Computed values

compound	symmetry	method	remark	result	expt.
Rb2TeO4	I-42m	SevenNet-0+D3(BJ) (machine-learned potential)	-	G_H 2.87 GPa; Young's modulus (Voigt–Reuss–Hill average) 8.16 GPa; single-crystal elastic constant C11 28.01 GPa; single-crystal elastic constant C12 18.03 GPa; single-crystal elastic constant C13 14.90 GPa; single-crystal elastic constant C33 16.68 GPa	-
CdMg₂BeTe₄	Cm	PET-OMAD-S (machine-learned potential)	-	G_H 15.01 GPa; Young's modulus (Voigt–Reuss–Hill average) 40.04 GPa; frequency of the highest optical mode at Γ in the computed cell 433.9 cm^-1; mixing energy relative to BeCd₃Te₄ and BeMg₃Te₄ in the Cm structure 2.415 meV atom⁻¹; ν (Hill average) 0.334; longitudinal acoustic velocity (polycrystalline average) 3.598 km s⁻¹	-
AuNbTi₂	Fm3̄m	SevenNet-0 (machine-learned potential)	-	G_H 3.64 GPa; Young's modulus (Voigt–Reuss–Hill average) 10.82 GPa; single-crystal elastic constant C11 153.5 GPa; single-crystal elastic constant C12 151.2 GPa; single-crystal elastic constant C44 7.40 GPa; ν (Hill average) 0.488	-
AuRb₅O₂Te	P4/mmm	DFT (PBEsol)	-	G_H 10.11 GPa; Young's modulus (Voigt–Reuss–Hill average) 26.34 GPa; single-crystal elastic constant C11 40.39 GPa; single-crystal elastic constant C12 8.20 GPa; single-crystal elastic constant C13 13.19 GPa	-
CuTi2Sb2P	Cm	PET-OMAD-S (machine-learned potential)	doubtful: it relaxed to a cell whose proportions differ from the given one's by over 8%	G_H 41.57 GPa; Young's modulus (Voigt–Reuss–Hill average) 109.6 GPa; frequency of the highest optical mode at Γ in the computed cell 351.8 cm^-1; mixing energy relative to CuTi₂Sb₃ and CuTi₂P₃ in the P4̄m2 structure 87.54 meV atom⁻¹; ν (Hill average) 0.318; longitudinal acoustic velocity (polycrystalline average) 4.810 km s⁻¹	-
CuPt₂Mo	P4/mmm	EAM (force field)	-	G_H 47.28 GPa; Young's modulus (Voigt–Reuss–Hill average) 131.2 GPa; single-crystal elastic constant C11 297.0 GPa; single-crystal elastic constant C12 122.3 GPa; single-crystal elastic constant C13 179.5 GPa; single-crystal elastic constant C33 207.4 GPa	-
Sr₃BaCl₄Br₄	I4mm	DFT (PBEsol)	-	G_H 12.27 GPa; Young's modulus (Voigt–Reuss–Hill average) 32.80 GPa; frequency of the highest optical mode at Γ in the computed cell 181.8 cm^-1; mixing energy relative to SrClBr and BaClBr in the P4/nmm structure 4.431 meV atom⁻¹; ν (Hill average) 0.337; longitudinal acoustic velocity (polycrystalline average) 3.596 km s⁻¹	-
PtSnHfSe₆	Cm	rVV10	-	G_H 18.81 GPa; Young's modulus (Voigt–Reuss–Hill average) 48.06 GPa; ν (Hill average) 0.277; hole conductivity effective mass (directional harmonic mean) 0.332 mₑ	-
MoSi₂C₃	P3m1	PET-OMat-S (machine-learned potential)	-	G_H 102.5 GPa; Young's modulus (Voigt–Reuss–Hill average) 263.6 GPa; single-crystal elastic constant C11 363.6 GPa; single-crystal elastic constant C12 121.6 GPa; single-crystal elastic constant C13 110.1 GPa; single-crystal elastic constant C33 434.3 GPa	-
Sn₃Ge₂	Imm2	PET-OMat-S (machine-learned potential)	-	G_H 24.39 GPa; Young's modulus (Voigt–Reuss–Hill average) 60.98 GPa; ν (Hill average) 0.250; hardness (Vickers, empirical estimate) 3.683 GPa; longitudinal acoustic velocity (polycrystalline average) 3.714 km s⁻¹; shear sound speed (polycrystalline) 2.144 km s⁻¹	-
Sn₄AuCuPd₄	C2/m	MACE-MPA-0 (machine-learned potential)	-	G_H 16.08 GPa; Young's modulus (Voigt–Reuss–Hill average) 45.38 GPa; frequency of the highest optical mode at Γ in the computed cell 161.5 cm^-1; mixing energy relative to Pd₂AuSn₂ and Pd₂CuSn₂ in the P3̄m1 structure 2.289 meV atom⁻¹; ν (Hill average) 0.411; longitudinal acoustic velocity (polycrystalline average) 3.290 km s⁻¹	-
ZnMg₃Se₄	Cmmm	DFT (PBEsol)	-	G_H 39.05 GPa; Young's modulus (Voigt–Reuss–Hill average) 98.31 GPa; ν (Hill average) 0.259; longitudinal acoustic velocity (polycrystalline average) 5.018 km s⁻¹; shear sound speed (polycrystalline) 2.862 km s⁻¹	-
SnSc₂MgN₄	I4̄2m	PET-OMat-S (machine-learned potential)	-	G_H 49.27 GPa; Young's modulus (Voigt–Reuss–Hill average) 130.6 GPa; single-crystal elastic constant C11 161.7 GPa; single-crystal elastic constant C12 105.7 GPa; single-crystal elastic constant C13 103.8 GPa; single-crystal elastic constant C33 169.3 GPa	-
HgNaSb	P4/nmm	PET-OMat-S (machine-learned potential)	-	G_H 6.45 GPa; Young's modulus (Voigt–Reuss–Hill average) 17.70 GPa; single-crystal elastic constant C11 30.83 GPa; single-crystal elastic constant C12 16.21 GPa; single-crystal elastic constant C13 19.15 GPa; single-crystal elastic constant C33 38.15 GPa	-
Ga₂W₅Hf	P4̄m2	DFT (PBEsol)	-	G_H 118.4 GPa; Young's modulus (Voigt–Reuss–Hill average) 305.4 GPa; single-crystal elastic constant C11 479.7 GPa; single-crystal elastic constant C12 127.5 GPa; single-crystal elastic constant C13 133.4 GPa; single-crystal elastic constant C33 429.2 GPa	-
InTaHf₂C	P4/mmm	PET-OMat-S (machine-learned potential)	-	G_H 62.00 GPa; Young's modulus (Voigt–Reuss–Hill average) 163.7 GPa; single-crystal elastic constant C11 243.1 GPa; single-crystal elastic constant C12 92.61 GPa; single-crystal elastic constant C13 92.98 GPa; single-crystal elastic constant C33 339.6 GPa	-
In₃AlP₃As	Pm	DFT (PBEsol)	-	G_H 32.79 GPa; Young's modulus (Voigt–Reuss–Hill average) 84.75 GPa; ν (Hill average) 0.292; hardness (Vickers, empirical estimate) 4.951 GPa; longitudinal acoustic velocity (polycrystalline average) 4.961 km s⁻¹	-
Bi₃In₂Ga₃Sb₂	C2	PET-OMat-S (machine-learned potential)	-	G_H 18.97 GPa; Young's modulus (Voigt–Reuss–Hill average) 48.15 GPa; frequency of the highest optical mode at Γ in the computed cell 187.6 cm^-1; ν (Hill average) 0.270; longitudinal acoustic velocity (polycrystalline average) 3.096 km s⁻¹; shear sound speed (polycrystalline) 1.739 km s⁻¹	-
Cr₆O	P3̄1m	PET-OMAD-S (machine-learned potential)	-	G_H 65.45 GPa; Young's modulus (Voigt–Reuss–Hill average) 181.1 GPa; single-crystal elastic constant C11 347.0 GPa; single-crystal elastic constant C12 232.4 GPa; single-crystal elastic constant C13 199.7 GPa; single-crystal elastic constant C33 379.5 GPa	-
Ba3Ti2SnO9	P-3m1	DFT (PBEsol)	-	G_H 107.7 GPa; Young's modulus (Voigt–Reuss–Hill average) 266.8 GPa; single-crystal elastic constant C11 317.0 GPa; single-crystal elastic constant C12 99.67 GPa; single-crystal elastic constant C13 94.61 GPa	-
Fr2Na3Br5	C2/m	PET-MAD-S 1.6 (machine-learned potential)	-	G_H 7.86 GPa; Young's modulus (Voigt–Reuss–Hill average) 20.15 GPa; ν (Hill average) 0.283; longitudinal acoustic velocity (polycrystalline average) 2.486 km s⁻¹; shear sound speed (polycrystalline) 1.369 km s⁻¹; Debye temperature Θ_D from the average sound velocity 137.3 K	-
Zn₄HgCdSe₆	P3m1	Stillinger-Weber (force field)	-	G_H 27.06 GPa; Young's modulus (Voigt–Reuss–Hill average) 70.81 GPa; single-crystal elastic constant C11 109.1 GPa; single-crystal elastic constant C12 46.64 GPa; single-crystal elastic constant C13 38.02 GPa; single-crystal elastic constant C33 93.82 GPa	-
CsCl-type rubidium iodide	Pm3̄m	DFT (PBEsol)	-	G_H 7.79 GPa; Young's modulus (Voigt–Reuss–Hill average) 19.66 GPa; relative energy (rocksalt phase = 0) 20.52 meV atom⁻¹; ν (Hill average) 0.261; longitudinal acoustic velocity (polycrystalline average) 2.378 km s⁻¹	RbI (Fm-3m): shear modulus 4.9 GPa (polycrystal, 298 K), Poisson's ratio 0.303 (isotropic average of measured elastic constants), longitudinal speed of sound 2.25 km/s (at 298 K); RbI (NaCl structure, Fm-3m): Young's modulus 13.04 GPa (polycrystal, 298 K, Voigt-Reuss-Hill average of single-crystal constants, from single-crystal elastic constants)
Zn₃HgSe₄	P3m1	DFT (PBEsol)	-	G_H 23.02 GPa; Young's modulus (Voigt–Reuss–Hill average) 61.20 GPa; single-crystal elastic constant C11 88.94 GPa; single-crystal elastic constant C12 45.36 GPa; single-crystal elastic constant C13 38.85 GPa	-
CoCuP	F4̄3m	MACE-MPA-0 (machine-learned potential)	-	G_H 57.90 GPa; Young's modulus (Voigt–Reuss–Hill average) 156.1 GPa; single-crystal elastic constant C11 260.7 GPa; single-crystal elastic constant C12 125.7 GPa; single-crystal elastic constant C44 52.27 GPa; ν (Hill average) 0.348	-
Sr₃BaCl₄I₄	I4mm	SevenNet-0 (machine-learned potential)	doubtful: the cell is unstable against strain in DFT	G_H 9.26 GPa; Young's modulus (Voigt–Reuss–Hill average) 24.95 GPa; single-crystal elastic constant C11 51.72 GPa; single-crystal elastic constant C12 14.62 GPa; single-crystal elastic constant C13 15.66 GPa; single-crystal elastic constant C33 49.29 GPa	-
GaBNAs	P6̄m2	PET-OMAD-S+D3(BJ) (machine-learned potential)	-	G_H 34.90 GPa; Young's modulus (Voigt–Reuss–Hill average) 91.54 GPa; single-crystal elastic constant C11 376.3 GPa; single-crystal elastic constant C12 152.0 GPa; single-crystal elastic constant C13 6.00 GPa; single-crystal elastic constant C33 41.28 GPa	-
BeZnSnPbSb4	I-4	PET-OMat-S (machine-learned potential)	-	G_H 21.20 GPa; Young's modulus (Voigt–Reuss–Hill average) 54.37 GPa; single-crystal elastic constant C11 59.60 GPa; single-crystal elastic constant C12 32.78 GPa; single-crystal elastic constant C13 32.18 GPa; single-crystal elastic constant C33 61.26 GPa	-
CdLiRbO₂	P3m1	MACE-MPA-0 (machine-learned potential)	-	G_H 25.03 GPa; Young's modulus (Voigt–Reuss–Hill average) 64.25 GPa; single-crystal elastic constant C11 76.68 GPa; single-crystal elastic constant C12 27.58 GPa; single-crystal elastic constant C13 33.88 GPa; single-crystal elastic constant C33 108.8 GPa	-
Ru₉Mo₂Nb	P3̄m1	SevenNet-0 (machine-learned potential)	-	G_H 41.69 GPa; Young's modulus (Voigt–Reuss–Hill average) 119.0 GPa; frequency of the highest optical mode at Γ in the computed cell 219.8 cm^-1; mixing energy relative to NbRu₃ and MoRu₃ in the Pm3̄m structure 3.713 meV atom⁻¹; ν (Hill average) 0.427; longitudinal acoustic velocity (polycrystalline average) 5.379 km s⁻¹	-
In₆TeS₁₂	R3̄	PET-OMat-S (machine-learned potential)	doubtful: it relaxed to a cell whose proportions differ from the given one's by over 8%	G_H 10.99 GPa; Young's modulus (Voigt–Reuss–Hill average) 28.73 GPa; single-crystal elastic constant C11 34.95 GPa; single-crystal elastic constant C12 13.24 GPa; single-crystal elastic constant C13 21.30 GPa; single-crystal elastic constant C33 51.77 GPa	-
In₄PSb₃	P3m1	SevenNet-0 (machine-learned potential)	-	G_H 11.77 GPa; Young's modulus (Voigt–Reuss–Hill average) 31.97 GPa; single-crystal elastic constant C11 51.86 GPa; single-crystal elastic constant C12 30.09 GPa; single-crystal elastic constant C13 28.38 GPa; single-crystal elastic constant C33 59.99 GPa	-